DFT results

Tm2ZnS4 [No. 62] was studied in vdW-DF-cx, where its average volume per atom equals 22.7 Å³/atom. In experiments on it, the volume is 23.21 Å³/atom (diffraction).
Co2Al5 [No. 194] was studied in AM05, where its net magnetization equals 0.00 μ_B/atom.
Within vdW-DF3-opt2, LuNiSi3 [No. 65] is found to have an average volume per atom of 15.8 Å³/atom.
Within r2SCAN+rVV10, beta-RuP4 is found to have a formation enthalpy of -0.54 eV atom⁻¹.
LiBa4Ga5Se12 [No. 114] was studied in HSE06, where its calculated bandgap energy equals 2.86 eV.
rutile CrO2 was studied in revTPSS, where its net magnetization equals 0.67 μ_B/atom. Experiment gives it a saturation moment per atom of 0.677 μB (extrapolated to 0 K).
Cs2CO3 [P21/c] was studied in vdW-DF2, where its a equals 6.310 Å, its lattice parameter b equals 10.679 Å, its cell length c equals 8.007 Å and its β equals 96.42 deg.
EuB6 [No. 221] was studied in r2SCAN0, where its net magnetization equals 1.00 μ_B/atom. Measurements on EuB6 (Pm-3m) find a net moment of 1 μB/atom.